Computed values

hybrid DFT (HSE06) run on Sr₂GaSbO₆ (R3) finished: computed min. direct gap = 5.18 eV, crystal density = 5.58 g/cm³, formation energy ΔEcp relative to the most competing phases = 76 meV atom⁻¹; vs experimental value: Sr2GaSbO6 (tetragonal, I4/m): density 6.22 g/cm³
hybrid DFT (HSE06) run on manganese(II) pyroarsenate (C2/m) finished: computed min. direct gap = 3.34 eV
hybrid DFT (HSE06) run on NaPa₃O₈ (Cmmm) finished: computed min. direct gap = 4.63 eV
hybrid DFT (HSE06) run on PdF2-type magnesium difluoride finished: computed min. direct gap = 9.32 eV, crystal density = 3.41 g/cm³, formation energy ΔEcp relative to the most competing phases = 69 meV atom⁻¹; vs experimental value: MgF2 (P42/mnm): band gap 12.4 eV (reflectance); MgF2 (sellaite, P42/mnm): density 3.148 g/cm³